DFT results

Crystal, Symmetry, Case, Theory, Volume [Å³ per atom], measured
wurtzite indium nitride, "P6_3mc, No. 186", -1.2% biaxial strain in the (0001) plane, DFT-PBEsol, 15, unstrained InN (P63mc): volume 15.39 Å³/atom (diffraction)
hexagonal close-packed yttrium, -, -, AM05, 32, volume 33.01 Å³/atom (diffraction)
CuAu-ordered GaP0.5As0.5, -, -2% biaxial strain in the (001) plane, PET-OMAD-S (machine-learned potential), 21, -
TiNb2CN2, P-6m2, -, SevenNet-l3i5 (machine-learned potential), 11, -